First-principles data

Y₂Au₂Zn₁₅ (space group R3̄m, rhombohedral) / r2SCAN / average volume per atom 15.8 Å^3/atom
LaU₂O₆ (space group P2₁, monoclinic) / r2SCAN+U / average volume per atom 14.0 Å^3/atom
AcMnOTe₂ (space group C2/m, monoclinic) / r2SCAN / average volume per atom 24.5 Å^3/atom
CaZn₅Ga₇ (space group Imm2, orthorhombic) / r2SCAN / average volume per atom 17.1 Å^3/atom
In (space group P6₃/mmc, hexagonal) / r2SCAN / average volume per atom 26.3 Å^3/atom [observed: In (I4/mmm): volume = 26.02 Å³/atom (diffraction)]
Na4Y3MoO8 (space group R-3m) / r2SCAN+U / average volume per atom 13.2 Å^3/atom
MgMn(SeO₄)₂ (space group I4̄m2, tetragonal) / r2SCAN+U / average volume per atom 11.8 Å^3/atom
CuHBS₃O₁₂ (space group P1̄, triclinic) / r2SCAN+U / average volume per atom 11.5 Å^3/atom